Simulation summary

Task: estimate the r²SCAN+D3(BJ) result for W2S3Se (space group R3m) (R3m order with 15% unlike pairs).
Answer: energy relative to the R3m order with 20% unlike pairs 1.185 meV/atom

Q: What does r²SCAN give for CaBa3S4 (space group Pmma)?
A: The volume is 30.9 Å³/atom.

Q: What does SevenNet-0 (machine-learned potential) give for Cs5CuO2Te (space group P4/mmm)?
A: The shear modulus (Hill average) is 7.13 GPa, the Young's modulus (Hill average) is 18.76 GPa, the elastic constant C11 is 28.34 GPa, the elastic constant C12 is 8.25 GPa, the elastic constant C13 is 11.87 GPa and the elastic constant C33 is 32.53 GPa.

Q: What does HSE06 give for PtSn2Te6 (space group P-3m1) (-2.4% isotropic strain within the (10-10) plane)?
A: The calculated band gap is 0.00 eV.

Task: estimate the TASK result for As2SeO6 (space group Ccce).
Answer: median energy of the optical transitions 6.487 eV

Q: What does rev-vdW-DF2 give for Sb3AsS3 (space group R-3m)?
A: The volume is 24.9 Å³/atom.

Q: What does PBEsol give for Y2Co4Si3P (space group P4mm) (spins ferromagnetic)?
A: The volume is 14.0 Å³/atom.

Task: estimate the PBEsol result for CrCa2O4 (space group I4/mmm) (shear strain of +1.5% between the [110] and [001] directions).
Answer: density of states within about 0.2 eV of the Fermi level 0.324 states/eV per atom, spin polarisation near the Fermi level 85.37 %, largest spin moment on one atom 1.617 μB, energy relative to the unstrained cell 0.697 meV/atom and shear stress 1.296 GPa

Task: estimate the HSE06 result for CdAg2GeSe3Te (space group Cm) (+1% strain along the [100] axis, no transverse cell relaxation).
Answer: calculated band gap 0.72 eV

Task: estimate the MACE-MPA-0+D3(BJ) (machine-learned potential) result for InAlSi2O6 (space group P312).
Answer: energy of formation -2.10 eV/atom

Task: estimate the PBEsol result for Sn2AgAu8 (space group C2/m).
Answer: shortest distance from Ag to its first shell of neighbours 2.893 Å and longest distance from Ag to its first shell of neighbours 2.937 Å

Q: What does PBEsol give for GaFeO4 (space group I41md)?
A: The net moment is 0.00 μB/atom.

Q: What does HSE06 give for BaSiF6 (space group Fm-3m)?
A: The calculated band gap is 9.04 eV.

Q: What does HSE06 give for PbRb2Te2 (space group Ibam) (+1.5% biaxial strain parallel to (001), zero out-of-plane strain) (remark: doubtful)?
A: The mean electron mass is 0.94 m_e.

Task: estimate the PBEsol result for CaYCu2Sn2 (space group P-3m1).
Answer: elastic constant C33 67.96 GPa, elastic constant C44 35.56 GPa, Poisson's ratio (Hill average) 0.235, longitudinal speed of sound in a polycrystal 4.249 km/s, transverse speed of sound in a polycrystal 2.500 km/s and elastic Debye temperature 296.0 K

Task: estimate the PET-OMat-S (machine-learned potential) result for Co4TiGe3 (space group I4/mmm).
Answer: energy of formation -0.26 eV/atom

Task: estimate the r²SCAN result for TiNbO4 (space group I-4m2).
Answer: spin polarisation near the Fermi level 79.22 % and largest spin moment on one atom 0.503 μB

Task: estimate the r²SCAN result for MnAu5 (space group Pmmn).
Answer: net moment 0.75 μB/atom

Q: What does PET-OMat-S (machine-learned potential) give for RhBO3 (space group R-3c)?
A: The shear modulus (Hill average) is 109.3 GPa, the Young's modulus (Hill average) is 278.1 GPa, the elastic constant C11 is 416.2 GPa, the elastic constant C12 is 136.2 GPa, the elastic constant C13 is 137.7 GPa and the elastic constant C33 is 236.8 GPa.

Q: What does LDA give for Cu4Ni3Co (space group Cmm2)?
A: The net moment is 0.31 μB/atom.

Task: estimate the PET-OMat-S (machine-learned potential) result for AlRhIrMg (space group F-43m) (+1% isotropic strain within the (001) plane).
Answer: volume 14.4 Å³/atom

Task: estimate the r²SCAN result for Ag7Ga2 (space group P-3m1) (+1% uniaxial strain along [0001]).
Answer: volume 17.1 Å³/atom

Task: estimate the PBEsol result for Ga2Nb4GeC (space group P-3m1).
Answer: energy of formation -0.38 eV/atom

Task: estimate the PBEsol result for Cu3AgRh2 (space group P4/mmm).
Answer: energy of formation 0.13 eV/atom

Q: What does r²SCAN give for Cr3Si (space group Fm-3m) (remark: doubtful)?
A: The energy of formation is -0.13 eV/atom.
Experiment gives Cr3Si (Pm-3n) a formation enthalpy of -138.1 kJ/mol.

Task: estimate the r²SCAN result for Zn3CdO4 (space group R-3m) (+2% biaxial strain parallel to (0001), zero out-of-plane strain).
Answer: mean distance to the nearest neighbour 2.202 Å, shortest distance from Cd to its first shell of neighbours 2.354 Å and longest distance from Cd to its first shell of neighbours 2.354 Å

Q: What does HSE06 give for SnNb2 (space group I4/mmm) (remark: doubtful: it includes the strain energy of another functional's geometry)?
A: The energy of formation is -0.25 eV/atom.

Task: estimate the r²SCAN result for V2TiHfN4 (space group Pmm2) (-1.6% axial strain in the [001] direction).
Answer: longest distance from Ti to its first shell of neighbours 2.198 Å and mean transverse strain 0.402 %

Q: What does TM give for BaSrPt2Sn6 (space group Amm2) (remark: doubtful: it includes the strain energy of another functional's geometry)?
A: The energy of formation is -0.71 eV/atom.

Q: What does CHGNet 0.3.0 (machine-learned potential) give for β-Sn?
A: The volume is 30.1 Å³/atom.
As measured, it has a volume of 27.06 Å³/atom (298 K, diffraction).

Q: What does r²SCAN give for MoSrPO2 (space group P4/mmm) (at 16 GPa)?
A: The lattice constant a is 3.932 Å, the lattice constant c is 4.629 Å, the density is 5.719 g/cm³, the mean distance to the nearest neighbour is 2.199 Å, the shortest distance from Sr to its first shell of neighbours is 2.781 Å and the longest distance from Sr to its first shell of neighbours is 3.037 Å.

Q: What does PBEsol give for PdFe7 (space group Pmmm)?
A: The density is 8.822 g/cm³, the mean distance to the nearest neighbour is 2.436 Å, the lattice constant a is 2.857 Å, the lattice constant b is 4.066 Å, the lattice constant c is 8.059 Å and the mean distance from the Pd site to its 14 nearest neighbours is 2.670 Å.